We ran GGA-PBEsol on orthorhombic NiAgCuAl (Pmmm) and found that its density of states within about 0.2 eV of the Fermi energy is 0.426 states/eV per atom and its mean Fermi speed is 5.856 10⁵ m/s.

When GeSi6C (Amm2) (+1.5% uniaxial strain along [001], other dimensions held) is calculated with optB86b-vdW, the density of states within about 0.2 eV of the Fermi energy is 0.084 states/eV per atom.

When rhombohedral CIN (R3m) is calculated with rVV10, the Hill shear modulus is 8.22 GPa, the Hill-averaged Young's modulus is 20.84 GPa, the stiffness matrix element C11 is 15.30 GPa, the stiffness matrix element C12 is 5.67 GPa and the stiffness matrix element C13 is 2.67 GPa.

We ran r²SCAN-L on trigonal Nb₂MoO₆ (P-31c) (remark: doubtful: it includes the strain energy of another functional's geometry) and found that its energy relative to the P-31m ordering with 67% unlike pairs is -88.51 meV atom⁻¹.

When triclinic Pb₄Cd₂O₄BrCl₃ (P1) is calculated with r²SCAN+rVV10+SOC, the hole effective mass m_h* harmonically averaged over directions is 1.250 m0.

Experiment gives unstrained S (R-3) a volume of 23.56 Å³/atom (183 K, diffraction). When rhombohedral S (R-3) (-1.5% (11-20) biaxial strain) is calculated with rev-vdW-DF2, the atomic volume is 22.1 Å³ per atom.

We ran optB86b-vdW on tetragonal TiNbN (P4/nmm) (in the unit cell of ZrNbN) and found that its density of states within about 0.2 eV of the Fermi energy is 0.570 states/eV per atom.

When tetragonal LiSr₂RuO₆ (I4/m) is calculated with WC (remark: doubtful), the atomic volume is 11.8 Å³ per atom.

We ran SG4 on La2Cd6SiGe (Amm2) and found that its density of states within about 0.2 eV of the Fermi energy is 0.288 states/eV per atom.

When cubic SrMnZn₃ (Pm-3m) is calculated with LDA (remark: not the ground state), the magnetization M is 0.00 μB/atom.

When hexagonal Mg₃La₃RuPd₂ (P-62m) is calculated with PET-OMat-S (machine-learned potential), the lowest zone-center optical phonon frequency (negative if imaginary) is 75.50 cm⁻¹.

We ran GGA-PBEsol on trigonal SrMnTeO₆ (P312) and found that its hole effective mass m_h* harmonically averaged over directions is 3.686 m0, its Hill shear modulus is 50.52 GPa, its Hill-averaged Young's modulus is 130.8 GPa, its stiffness matrix element C11 is 231.8 GPa, its stiffness matrix element C12 is 104.4 GPa and its stiffness matrix element C13 is 58.15 GPa.

When monoclinic Na₂Li₂RhO₄ (C2/m) is calculated with GGA-PBEsol, the density of states within about 0.2 eV of the Fermi energy is 0.390 states/eV per atom, the spin polarization near the Fermi level is -88.89 % and the largest local magnetic moment (spin contribution) is 0.594 Bohr magnetons.

When γ-TeO₂ is calculated with LDA, the average electron effective mass is 0.73 m0.

When monoclinic Sr₂MgCl₆ (C2/m) is calculated with rev-vdW-DF2, the enthalpy of formation is -2.43 eV/atom.

In experiments on Ge (Fd-3m), the volume is 22.64 Å³/atom (298 K, diffraction). When hexagonal-diamond Ge is calculated with PET-OMAD-S (machine-learned potential), the atomic volume is 22.8 Å³ per atom.

We ran GGA-PBEsol on a two-dimensional (2D) nanosheet of CoCrS₂Br₂ (uniaxial strain ε_xx = +1%, x ∥ shortest lattice vector) and found that its lattice parameter a is 3.443 angstrom, its lattice constant b is 9.001 angstrom, its nearest-neighbor distance averaged over all atoms is 2.314 angstrom, its separation of the outermost nuclei along the surface normal is 5.720 angstrom, its smallest first-neighbour distance of sulfur is 2.204 angstrom and its longest S–X distance (X = first-shell neighbor) is 2.391 angstrom.

When cubic Ba₂RuCoO₆ (Fm-3m) is calculated with TM, the atomic volume is 12.8 Å³ per atom.

As measured, unstrained YIr2Si2 (P4/nmm) has a band gap of 0 eV (a metal, no gap). We ran r²SCAN on CaBe2Ge2-type YIr₂Si₂ (-2.4% uniaxial deformation along [001]) and found that its computed band gap is 0.00 eV.

When monoclinic ZnVPO₆ (Cm) is calculated with RPA@r²SCAN, the enthalpy of formation is -2.08 eV/atom.

We ran r²SCAN on rhombohedral Cd₇HgS₇Se (R3m) and found that its computed band gap is 0.60 eV.

We ran RPA@PBEsol on Co3Ti2Si (P-3m1) (remark: doubtful: it includes the strain energy of another functional's geometry) and found that its enthalpy of formation is -0.46 eV/atom.

In the lab, C24H16S2 (P21/c) shows a volume of 10.14 Å³/atom (293 K, diffraction). We ran r²SCAN+D3(BJ) on C24H16S2 (P21/c) (remark: doubtful: the cell isn't fully relaxed) and found that its atomic volume is 9.6 Å³ per atom.

We ran PET-MAD-S 1.6 (machine-learned potential) on tetragonal CdAt₂ (I-42d) (remark: doubtful: it relaxed to a cell whose proportions differ from the given one's by over 8%) and found that its compression modulus is 13 GPa.

When monoclinic HgMnSSe (Cm) is calculated with PBEsol+DMFT, the largest long-lived d-shell local moment in the paramagnetic state is 4.581 Bohr magnetons and the largest instantaneous d-shell magnetic moment is 4.618 Bohr magnetons.

When orthorhombic SrMg₂Pt (Cmcm) is calculated with r²SCAN, the enthalpy of formation is -0.65 eV/atom.

We ran r²SCAN on tetragonal TaV₂Nb₂Si₁₀ (I4/mmm) and found that its atomic volume is 13.8 Å³ per atom.

As measured, HfSe2 (P-3m1) has a band gap of 1.13 eV (1T octahedral layered). We ran LDA on 1T-HfSe2 (P-3m1) and found that its computed band gap is 0.34 eV.

We ran r²SCAN on CrRuIrGa (R3m) (+2% uniaxial strain along [1-100]) (remark: doubtful: the average over energy may be far from the value at the Fermi level itself, and can even change the other way) and found that its density of states within about 0.4 eV of the Fermi energy is 0.276 states/eV per atom.

We ran GGA-PBEsol on monoclinic Pb₂CdZnSe₄ (Pm) and found that its average electron effective mass is 0.47 m0.

We ran PBEsol0 on rhombohedral RbOsF₆ (R-3m) and found that its magnetization M is 0.38 μB/atom.

We ran LDA (VWN) on cubic NiW (Pm-3m) and found that its density of states within about 0.2 eV of the Fermi energy is 1.392 states/eV per atom and its mean Fermi speed is 3.351 10⁵ m/s.